[GGA-PBE] InP3O9 [Cc], -0.5% biaxial strain in the (001) plane: volume = 14 Å^3/atom; vs observed: unstrained InP3O9 (Cc): volume = 13.12 Å³/atom (diffraction)
[GFN1-xTB (tight binding)] In₃GaP₄ [P3m1], ε_[1-100] = +1%, uniaxial: volume = 26 Å^3/atom
[GGA-PBEsol] fcc Co: volume = 10 Å^3/atom; vs observed: volume = 11.17 Å³/atom (diffraction)
[GGA-PBEsol] Ge₂ZrTiO₆ [R3m], ε_[0001] = +1.2%, uniaxial: volume = 13 Å^3/atom
[GGA-PBE] TaVC [P3m1]: volume = 13 Å^3/atom
[PET-OMAD-S (machine-learned potential)] beta-LiPb [Pm-3m]: volume = 22 Å^3/atom; vs observed: volume = 21.84 Å³/atom (diffraction)
[GGA-PBEsol] ZrTiN₂ [Cm]: volume = 11 Å^3/atom
[GGA-PBEsol] ScGaP₂O₈ [P-4], -2% equibiaxial strain in (001): volume = 17 Å^3/atom
[LDA] gray antimony (Sb): volume = 29 Å^3/atom; vs observed: volume = 30.14 Å³/atom (diffraction)
[GGA-PBEsol] AlBN₂ [P3m1], +2% equibiaxial strain in (0001): volume = 8 Å^3/atom
[PET-OMAD-S (machine-learned potential)] NiCu₄ [C2/m], -3% equibiaxial strain in (001): volume = 11 Å^3/atom
[revPBE] Sr₂CoMnO₅ [P4/mmm], ε_[001] = -1.2%, uniaxial: volume = 13 Å^3/atom
[r²SCAN] half-Heusler MgNiBi [F-43m]: volume = 20 Å^3/atom
[GGA-PBE] Mn₂V₈CGe₆ [P-31m]: volume = 13 Å^3/atom
[PET-OMAD-S (machine-learned potential)] Zr₄Al₂CN [P-3m1], -1.2% equibiaxial strain in (0001): volume = 16 Å^3/atom
[GGA-PBE] PrCo9P5 [P63/mmc]: volume = 13 Å^3/atom
[LDA] InAl3 [P-6m2]: volume = 18 Å^3/atom
[GGA-PBE] W₂CrAlN₂ [P4mm], -1.5% equibiaxial strain in (001): volume = 12 Å^3/atom
[LDA] Ba₃SrTa₂O₉ [P-3m1]: volume = 15 Å^3/atom; vs observed: Ba3SrTa2O9 (P63/mmc): volume = 16.34 Å³/atom (diffraction)
[LDA] MgB₂HfO₆ [R-3]: volume = 9 Å^3/atom
[r²SCAN+D3(BJ)-ATM] AuScF₄ [Cmmm]: volume = 16 Å^3/atom
[GGA-PBEsol] PbZrO₃ [Pnma]: volume = 14 Å^3/atom; vs observed: PbZrO3 (Pbam): volume = 14.25 Å³/atom (300 K, diffraction)
[PET-OMat-S (machine-learned potential)] LiAgMgTe₂ [C2/m]: volume = 29 Å^3/atom
[GGA-PBEsol] Sn₂GeS₃ [P-3m1]: volume = 22 Å^3/atom
[PET-MAD-S 1.6 (machine-learned potential)] MgCdTe2 [P3m1], -0.75% biaxial strain in the (0001) plane: volume = 34 Å^3/atom
[GGA-PBEsol] hcp Cd, -4.5% equibiaxial strain in (0001): volume = 20 Å^3/atom; vs observed: unstrained Cd (P63/mmc): volume = 21.59 Å³/atom (diffraction)
[rev-vdW-DF2] 2H-MoTe₂ [P6₃/mmc], +1% equibiaxial strain in (0001): volume = 26 Å^3/atom; vs observed: unstrained MoTe2 (P63/mmc): volume = 24.96 Å³/atom (diffraction)
[PET-OMAD-S (machine-learned potential)] Cu₃Cl₂Br [I4/mmm]: volume = 17 Å^3/atom
[SevenNet-0 (machine-learned potential)] GaBSb₂ [R3m]: volume = 23 Å^3/atom
[PET-OMat-S+D3(BJ) (machine-learned potential)] TiS₂ [I-42d], under 1.5 GPa pressure: volume = 22 Å^3/atom; vs observed: TiS2 (C2/m) at ambient pressure: volume = 39.12 Å³/atom (diffraction)
[GFN1-xTB (tight binding)] CoNi3Si8 [Cmmm], +2% biaxial strain in the (001) plane: volume = 15 Å^3/atom
[PET-OMat-S (machine-learned potential)] Hf₂TiN₂O [I4/mmm], under 12 GPa pressure: volume = 11 Å^3/atom